When SrFeO3 (Pm-3m) is measured, the saturation moment per atom is 0.7 μB (in a saturating field, 4 K, pulsed-field magnetization along [111]). Within r2SCAN meta-GGA, cubic perovskite strontium ferrate(IV) is found to have a magnetic moment of 0.8 μB per atom.

NaCrF3 (C2/c) was studied in r2SCAN+U (remark: the magnetic order is undecided), where its magnetic moment equals 0.8 μB per atom.

USc2RhC4 (Immm) was studied in r2SCAN meta-GGA, where its magnetic moment equals 0.0 μB per atom.

Cr(SeO$_3$)$_2$ (P$\bar{3}$) was studied in r2SCAN meta-GGA, where its magnetic moment equals 0.0 μB per atom.

Mn$_2$Au$_5$ (C2/m) was studied in DFT (PBE), where its magnetic moment equals 0.0 μB per atom.

Within r2SCAN meta-GGA, Fe$_4$Cu$_2$Be$_9$Si$_3$ (C2) is found to have a magnetic moment of 0.0 μB per atom.

Within DFT (PBE), germanium(II) fluoride (P4$_1$2$_1$2) is found to have a magnetic moment of 0.0 μB per atom.

Within r2SCAN meta-GGA, Cr3S4-type FeTi$_2$S$_4$ (C2/m) is found to have a magnetic moment of 0.3 μB per atom.

Within r2SCAN+rVV10, Li$_2$MnO$_2$ (Immm) is found to have a magnetic moment of 0.0 μB per atom.

Within DFT (PBE), Sm$_2$Rh$_{15}$ (R$\bar{3}$m) (remark: 4f moments left out) is found to have a magnetic moment of 0.0 μB per atom.

FeSi-type chromium monosilicide was studied in DFT (PBE), where its magnetic moment equals 0.1 μB per atom.

Within r2SCAN+D4, GaWCl$_6$ (Pm) is found to have a magnetic moment of 0.0 μB per atom.